Computed values

r²SCAN+rVV10 run on triclinic NaGeI3 [P1] finished: average volume per atom = 36.0 Å^3/atom
r²SCAN+rVV10 run on cubic Hg4Pd [Im-3m] finished: average volume per atom = 24.2 Å^3/atom
r2SCAN run on orthorhombic CsB3H8 [Cmc21] finished: average volume per atom = 11.8 Å^3/atom; vs measured: CsB3H8 (Ama2): volume = 11.91 Å³/atom (diffraction)
PBEsol run on HfNiSiH [P-6m2] finished: average volume per atom = 11.4 Å^3/atom
PBEsol run on PbNbS2 [P-6m2] finished: average volume per atom = 21.3 Å^3/atom
r²SCAN+rVV10 run on monoclinic Sn2I3Br [P21/m] finished: average volume per atom = 37.7 Å^3/atom
r2SCAN run on tetragonal Ta3Ba2TlO10 [P4/mmm] finished: average volume per atom = 15.3 Å^3/atom
r²SCAN+rVV10 run on triclinic KSnSO4F [P-1] finished: average volume per atom = 15.8 Å^3/atom; vs measured: volume = 16.49 Å³/atom (diffraction)
r2SCAN run on pyrochlore Sc2Si2O7 [Fd-3m] finished: average volume per atom = 9.1 Å^3/atom; vs measured: Sc2Si2O7 (C2/m): volume = 11.47 Å³/atom (diffraction)
r2SCAN run on orthorhombic Pt4PaY [Cmcm] finished: average volume per atom = 19.5 Å^3/atom
r2SCAN run on orthorhombic TaO2I [Cmcm] finished: average volume per atom = 19.7 Å^3/atom
r2SCAN run on Li3Ge [R-3m] finished: average volume per atom = 15.0 Å^3/atom